Computed values

Formula & Symmetry & Case & Functional & Remark & Result & lab value \\
\hline
tetragonal HfTaC2 & P4/mmm, No. 123 & neutral V_C (next to 4 Hf and 2 Ta), periodic cell with 32 atoms & SCAN & - & N(E) within ~0.4 eV of EF 0.256 states/eV per atom & - \\
WMoS4 & Pmma & sheet, 2 layers & HSE06@PBE & - & electron affinity (EA) 3.80 eV & - \\
Pb4SO3 & - & isolated sheet & PBEsol & - & electron affinity (EA) 2.76 eV & - \\
(11-20)-oriented trigonal CdZnSe2 surface & P3m1, No. 156 & 6.2 Å thick layer & PBEsol & - & surface energy γ 0.33 J/m^2 & - \\
monoclinic ScNbS4 & P2/m, No. 10 & - & PBEsol & - & calculated E_gap 0.00 eV & - \\
CoFe & R-3m & (11-20) surface, 8.9 Å film & PET-OMat-S (machine-learned potential) & - & surface energy γ 2.44 J/m^2 & - \\
O3-type sodium chromium disulfide & R-3m, No. 166 & neutral V_Cr, periodic cell with 28 atoms & r2SCAN & - & average displacement of first-nearest-neighbor atoms away from the defect site 0.156 angstrom; max. displacement of host atoms 0.170 angstrom & - \\
hexagonal InAl3C3 & P-6m2, No. 187 & neutral V_C (4-fold site), 28-site supercell, all Δμ = 0 relative to the elemental phases & WC & doubtful: it includes the strain energy of another functional's geometry & formation energy -1.23 eV & - \\
FeB-type hafnium monosilicide & - & - & SevenNet-l3i5 (machine-learned potential) & - & volume 17.2 A^3/atom & volume = 16.97 Å³/atom (diffraction) \\
(100)-oriented beta-GaAlO3 surface & - & 11.9 Å thick layer & PBE & - & electron affinity (EA) 4.01 eV & - \\
WMoSSe3 & Cm & sheet, 1 layer & MACE-MPA-0+D3(BJ) (machine-learned potential) & - & energy of cleavage 0.49 J/m^2 & - \\
(010)-oriented orthorhombic HfPdSi surface & Pnma, No. 62 & 3.8 Å thick layer & PBEsol & - & surface energy γ 2.21 J/m^2 & - \\